The (010) facet of GeSi₂N₄ in P2₁/m (6.0-Å-thick slab) was studied in LDA (remark: doubtful: it includes the strain energy of another functional's geometry), where its surface energy equals 2.75 J/m².
Ag₆SbAsO₈ in P23 was studied in PBEsol, where its volume equals 14.5 Å³ per atom.
S replacing N (next to 3 Mo and 3 Nb) in Mo₃NbC₂N₂ in P3m1 ((0001)-oriented, in-plane biaxial strain of +1.2%, 1 of 8 sites doped) was studied in r2SCAN, where its density of states within about 0.4 eV of the Fermi level equals 0.284 states/eV per atom.
The (101) facet of tetragonal ZrO₂ (5.9-Å-thick slab) was studied in r2SCAN+D3(BJ), where its ionization energy equals 6.92 eV.
The (001) facet of beta-Co (5.2-Å-thick slab) was studied in PW91, where its magnetic moment equals 1.77 μB per atom.
The (110) facet of L10 NiFe (7.0-Å-thick slab) was studied in AM05, where its work function equals 4.35 eV.
Within PET-MAD-S 1.6 (machine-learned potential), PdSe in P6₃/mmc is found to have a volume of 18.5 Å³ per atom. Experiment gives PdSe (P42/mbc) a volume of 19.50 Å³/atom (153 K, diffraction).
Ta₄BC in P4/mcc was studied in r2SCAN+SOC, where its density of states within about 0.4 eV of the Fermi level equals 0.421 states/eV per atom.
Within PBEsol, a sheet of Bi2Sb2TeSe5 is found to have an energy of mixing from BiSbTe3 and BiSbSe3 as such sheets of 20.60 meV/atom.
The (11-20) facet of Sc₃C₂F in P-3m1 (9.9-Å-thick slab) was studied in HSE06, where its calculated band gap equals 1.27 eV.
The (11-20) surface of In4AlP3As2 in R3m (4.2 Å film) was studied in PBE, where its ionization energy equals 5.39 eV.
Within PBEsol, Hg3Zn3Te4Se2 in Cm is found to have a density of 6.945 g/cm³, a mean distance to the nearest neighbour of 2.580 Å, a lattice constant a of 7.503 Å, a lattice constant b of 13.02 Å, a lattice constant c of 7.177 Å and a β of the conventional cell of 90.06 °.
ordered Mg₀.₂Cd₀.₂Zn₀.₆O in Cm was studied in MACE-MPA-0 (machine-learned potential), where its shear modulus (Hill average) equals 36.01 GPa, its Young's modulus (Hill average) equals 97.62 GPa, its highest zone-centre vibration of the computed cell equals 535.2 cm⁻¹ and its energy of mixing from Mg2Zn3O5 and Cd2Zn3O5 in the Imm2 structure equals -0.467 meV/atom.
Within PBE+D3(BJ), a sheet of HfZrNbTe6 in Cm (1 layer) is found to have a density of states within about 0.2 eV of the Fermi level of 0.527 states/eV per atom.
Al₂In₃NAs₄ in Cm was studied in PBEsol, where its lattice constant a equals 6.980 Å, its lattice constant b equals 4.028 Å and its lattice constant c equals 16.77 Å.
Hf replacing Mn in MnB₂ in P6/mmm (1 out of 8) was studied in MACE-MPA-0 (machine-learned potential), where its substitution energy equals -0.90 eV.